Calculated properties

Within GFN1-xTB (tight binding), Ga2Al2PAs3 (space group P3m1) (+2% uniaxial strain along [0001]) is found to have a cell volume per atom of 23 Å^3/atom.
ordered GeS0.25Se0.75 (space group Pm) (+1% [010] uniaxial strain) was studied in rev-vdW-DF2, where its cell volume per atom equals 23 Å^3/atom.
VZr5C6 (space group C2/m) was studied in PET-OMat-S (machine-learned potential), where its cell volume per atom equals 12 Å^3/atom.
Within DFT (r2SCAN), LaPd (space group Pnma) is found to have a cell volume per atom of 26 Å^3/atom.
Within DFT (r2SCAN), Zr4C2SbS (space group P-6m2) is found to have a cell volume per atom of 17 Å^3/atom.
Within MACE-MPA-0 (machine-learned potential), y-yttrium disilicate ((010)-plane biaxial strain: +1%) is found to have a cell volume per atom of 13 Å^3/atom. Experiment gives unstrained Y2Si2O7 (P21/m) a volume of 12.79 Å³/atom (diffraction).
Within DFT (PBEsol), GaZnAu6 (space group Pmmm) is found to have a cell volume per atom of 16 Å^3/atom.
Within MACE-MPA-0 (machine-learned potential), La4GePTe2 (space group Imma) (Imma order with 46% unlike pairs) is found to have a cell volume per atom of 32 Å^3/atom.
Rb3TcO4 (space group I-42m) (-2% uniaxial strain along [100]) was studied in hybrid DFT (HSE06), where its cell volume per atom equals 22 Å^3/atom.
Within DFT (PBEsol), NaSbSe2 (space group R-3m) is found to have a cell volume per atom of 25 Å^3/atom.
Within DFT (PBEsol), In4AuPd5 (space group P4/mmm) ((100)-plane biaxial strain: +3%) is found to have a cell volume per atom of 17 Å^3/atom.
Within PET-MAD-S 1.6+D3(BJ) (machine-learned potential), Au2CsAs (space group Cmcm) is found to have a cell volume per atom of 32 Å^3/atom.